Simulation summary

DFT (PBE) run on Mg₂CdZn₃S₆ (P3m1, trigonal), neutral vacancy on the Mg sublattice (V_Mg) (site 2 of 2), 36-atom supercell (remark: doubtful: the moment doesn't fit the electron count, so bands are partly filled on this k-mesh) finished: total magnetization of the cell = 1.735 Bohr magnetons, largest atomic spin magnetic moment = 0.210 Bohr magnetons
DFT (LDA) run on AlInO3 (R3c) finished: electron band mass = 0.31 m0
DFT (PBE) run on SrCuO2 (Cmcm), (001) surface, 8.0 Å film finished: ionization potential (IP) = 3.9 eV
vdW-DF-C09 run on WMoSSe3 (P3m1), neutral S-on-W antisite, 24-atom cell (remark: doubtful) finished: total magnetization of the cell = 0.000 Bohr magnetons
DFT (PBEsol) run on IrPtGeSi (P21/m), (010) surface, 5.4 Å film finished: WF = 4.8 eV
DFT (PBE) run on tetragonal WSi2 (I4/mmm), (001) surface, 3.9 Å film finished: WF = 4.5 eV [measured: WSi2 (I4/mmm): work function = 4.7 eV (approximate mid-value of reported values)]
rSCAN run on hcp Co (P6₃/mmc, hexagonal), (0001) facet, 12.1 Å slab finished: net spin moment = 1.8 Bohr magnetons per atom
PBE+D3 run on Al₂PAs (R3m, rhombohedral), substitutional Se impurity at the As site (Se_As), +1.5% biaxial strain in the (0001) plane (cubic {111}), 1 in 7 substituted finished: substitutional energy = 0.4 eV
DFT (PBEsol) run on MgPt₂In₃ (R3m, rhombohedral), neutral vacancy on the Mg sublattice (V_Mg), 24-atom supercell finished: electronic DOS in a window of about ±0.4 eV centered on the Fermi energy = 0.416 states/eV per atom
DFT (PBE) run on Ni, (111) facet, 12.2 Å slab finished: electronic DOS in a window of about ±0.2 eV centered on the Fermi energy = 1.752 states/eV per atom, spin polarization around the Fermi energy = -80.27 %, largest atomic spin magnetic moment = 0.743 Bohr magnetons
DFT (r2SCAN) run on YSc5N6 (P2/m) finished: lattice parameter along the a axis = 5.612 Å, b = 3.238 Å, unit cell dimension c = 7.931 Å, ρ = 4.582 g/cc, average nearest-neighbor distance = 2.258 Å, lattice angle β of the conventional cell = 90.02 deg
DFT (PBE) run on B3 ZnO, substitutional S impurity at the O site (S_O), 1 out of 16 finished: lattice parameter along the a axis = 4.676 Å, doped-site bond distance d_avg, averaged over the 4 nearest neighbours = 2.270 Å, change in average atomic volume = 3.102 %
DFT (PBEsol) run on B-type Sc2O3 (C2/m), (100) surface, 4.3 Å film finished: E_surf = 1.3 J/m^2
DFT (PBEsol) run on CoMnCTe (Pmn2₁, orthorhombic), (100) facet, 7.4 Å slab finished: net spin moment = 0.6 Bohr magnetons per atom
DFT (PBE) run on Al₂S₃ (R3̄c, rhombohedral), (101̄1) facet, 7.5 Å slab finished: electron affinity (EA) = 4.2 eV
HSE06@PBE run on MgF2 (Pa-3), S substituting for F, 1 in 16 finished: theoretical max. energy gap near E_F = 3.593 eV, theoretical E_gap (HOMO-LUMO) = 2.751 eV, total magnetization of the cell = 1 Bohr magnetons, largest atomic spin magnetic moment = 0.436 Bohr magnetons [measured: undoped MgF2 (P42/mnm): band gap = 12.4 eV (reflectance)]
DFT (LDA) run on GeSi₂N₄ (P2₁/m, monoclinic), (010) facet, 5.9 Å slab finished: electron affinity (EA) = 5.0 eV
PBE+D3 run on SiSe₂ (I4̄2d, tetragonal), (110) facet, 8.0 Å slab finished: electron affinity (EA) = 4.2 eV
DFT (LDA) run on ScSbSe₂Te (R3m, rhombohedral), two-dimensional (2D) nanosheet, thickness 1 layer (remark: doubtful) finished: electron affinity (EA) = 5.2 eV
DFT (r2SCAN) run on Ga₄P₂SbAs (I4̄, tetragonal) finished: lattice parameter along the a axis = 5.678 Å, unit cell dimension c = 11.31 Å
DFT (PBEsol) run on Ni₃Al₄ (C2/m, monoclinic), (001) facet, 13.7 Å slab (remark: doubtful: it includes the strain energy of another functional's geometry) finished: E_surf = 1.7 J/m^2
PET-OMat-S (machine-learned potential) run on FePt₂Ni (Pmmm, orthorhombic) finished: lowest ω_opt(Γ) (< 0 if imaginary) = 90.26 cm^-1
DFT (PBE) run on CrN (P-6m2), (11-20) surface, 7.9 Å film (remark: doubtful: it includes the strain energy of another functional's geometry) finished: E_surf = 2.6 J/m^2
RPBE run on Ru (Fm-3m), neutral Ru vacancy, 27-atom cell, from the pure elements (remark: doubtful: it includes the strain energy of another functional's geometry) finished: E_form = 2.2 eV